Computed values

We ran HSE06@PBE on a two-dimensional crystal of monoclinic Bi3SbTe6 (Pm) (1L) and found that its electron affinity is 4.16 eV.

When the monoclinic Pb6S3SeTe2(110) surface (P2/m) (11.5 Å thick film) is calculated with LDA (remark: doubtful: it includes the strain energy of another functional's geometry), the surface energy is 0.56 J/m2.

We ran PBEsol on TiNb2Al9 (C2/m) and found that its volume is 15.7 Å³/atom.

When the monoclinic ordered Hf0.5Ti0.5Ge0.5Si1.5(100) surface (C2) (4.3 Å thick film) is calculated with r2SCAN, the density of states within about 0.2 eV of the Fermi level is 0.529 states/eV per atom.

We ran PET-MAD-S 1.6 (machine-learned potential) on the tetragonal CoTa2(101) surface (I4/mcm) (7.7 Å thick film) and found that its surface energy is 3.01 J/m2.

We ran PBE+D3(BJ) on the (11-20) face of trigonal La2O2Se (lanthanum oxyselenide) (P-3m1) (6.1 Å thick film) (remark: doubtful: it includes the strain energy of another functional's geometry) and found that its surface energy is 1.11 J/m2.

We ran PBE on the hexagonal C2SiTi(11-20) surface (P63mc) (4.8 Å thick film) and found that its ionization energy is 3.98 eV.

We ran LDA on the w-boron nitride(11-20) surface (10.2 Å thick film) and found that its electron affinity is 3.11 eV. As measured, BN (cubic, F-43m) has an electron affinity of -0.3 eV.

We ran optB88-vdW on N substituting for O in cubic SrZrO3 (Pm-3m) (16.7% N) and found that its computed widest gap near the Fermi level is 2.075 eV and its computed gap between filled and empty levels is 0.000 eV.

When monoclinic GeO6Si2 (C2) is calculated with BLYP+D3, the volume is 12.7 Å³/atom.

When the neutral O vacancy (V_{O}) (site 4 of 4) in tetragonal Al2AsO8P (I-4) (supercell size: 24 atoms, reference: pure elements) is calculated with PBEsol, the formation energy is 3.12 eV.

When the neutral O vacancy (Vac_{O}) (2-fold site) in monoclinic MgV2O6 (magnesium metavanadate) (C2/m) (27-atom supercell) is calculated with LDA+U, the net spin moment of the cell is 2 μB and the largest spin moment on one atom is 1.670 μB.

When the rhombohedral ordered AlP0.5As0.5(11-20) surface (R3m) (9.9 Å thick film) is calculated with WC (remark: doubtful: it includes the strain energy of another functional's geometry), the surface energy is 0.88 J/m2.

We ran rSCAN on the tetragonal hafnium(IV) oxide(101) surface (11.7 Å thick film) (remark: doubtful: it includes the strain energy of another functional's geometry) and found that its surface energy is 1.35 J/m2.

When tetragonal ordered Ga0.6Al0.4As0.6Sb0.4 (I-4m2) is calculated with SevenNet-0 (machine-learned potential), the formation energy is -0.29 eV/atom.

When the (10-10) surface of wurtzite InAs (P63mc) (14.9 Å film) is calculated with PBEsol, the computed smallest direct gap is 0.407 eV. In experiments on InAs (wurtzite, P63mc), the band gap is 0.48 eV (nanostructure, 10 K, polarized photocurrent spectroscopy).

When As substituting for S (site 1 of 4) in Cd5S4Se (Cm) (1 in 12) is calculated with PW91 (remark: doubtful: the moment doesn't fit the electron count, so bands are partly filled on this k-mesh), the net spin moment of the cell is 0.557 μB and the largest spin moment on one atom is 0.102 μB.

We ran PBE on a (010)-oriented film of AgAl3 (around 12 Å thick, {110} surface in the parent cubic setting) and found that its work function is 4.21 eV.

We ran PBE on the (100) face of orthorhombic TiSiO4 (titanium orthosilicate) (Pmn21) (8.5 Å thick film) and found that its electron affinity is 4.06 eV.

We ran PBEsol on orthorhombic HfNb2O8W (Pmmm) and found that its formation energy is -2.64 eV/atom.

We ran PBE+D3(BJ) on monoclinic BiSb3Te6 (Pm) and found that its volume is 32.1 Å³/atom.

When a two-dimensional crystal of monoclinic ordered BiSbSe1.5Te1.5 (Pm) (1L) is calculated with PET-MAD-S 1.6+D3(BJ) (machine-learned potential), the cleavage energy is 0.33 J/m2.

When the neutral Se vacancy (V_{Se}) in rhombohedral MgSe2Sr (R-3m) (-1.5% biaxial strain in the (0001) plane (cubic {111}), 28-atom supercell) is calculated with HSE06@PBE (remark: doubtful), the computed widest gap near the Fermi level is 1.486 eV.

When Sb incorporated on the In sublattice (Sb_{In}) (10-fold site) in tetragonal InTe (indium(II) telluride) (I4/mcm) (1 in every 16 substituted) is calculated with PBEsol (remark: doubtful), the substitution energy is 1.27 eV.

When monoclinic AlPO4 (aluminium orthophosphate) (P21) is calculated with PET-MAD-S 1.6 (machine-learned potential), the volume is 15.4 Å³/atom. Measurements on AlPO4 (P3121) find a volume of 12.89 Å³/atom (diffraction).

When FeB-type titanium monosilicide (Pnma) is calculated with WC (remark: doubtful: it includes the strain energy of another functional's geometry), the formation energy is -0.82 eV/atom. Measurements on it find a formation enthalpy of -39.2 kcal/mol, or -0.85 eV/atom (298 K).

We ran r2SCAN on the (111) face of cubic Cs2ZrI6 (cesium hexaiodozirconate) (Fm-3m) (6.7 Å thick film) and found that its mean distance to the nearest neighbour is 3.119 Å, its distance between the film's outermost nuclei is 3.353 Å and its shortest distance between two atoms is 2.879 Å.

We ran r2SCAN on the (100) face of tetragonal Ni2B (dinickel boride) (I4/mcm) (7.4 Å thick film) and found that its density of states within about 0.2 eV of the Fermi level is 0.663 states/eV per atom.

When Ti4Ta2MoWSi8 (Amm2) is calculated with PET-MAD-S 1.6 (machine-learned potential), the transverse speed of sound in a polycrystal is 3.119 km/s and the elastic Debye temperature is 422.9 K.

We ran r2SCAN on the (10-10) surface of Tl2As2TiS6 (P-3) (11.4 Å film) and found that its ionization energy is 5.14 eV.

When a two-dimensional crystal of rhombohedral AsBiSe2Te (R3m) (layer count 3) is calculated with PBE+D3(BJ), the computed band gap is 0.42 eV.

When the orthorhombic N5NbTi4(001) surface (Immm) (15.2 Å thick film) is calculated with PBE, the mean distance to the nearest neighbour is 2.072 Å, the distance between the film's outermost nuclei is 13.60 Å and the shortest distance between two atoms is 1.965 Å.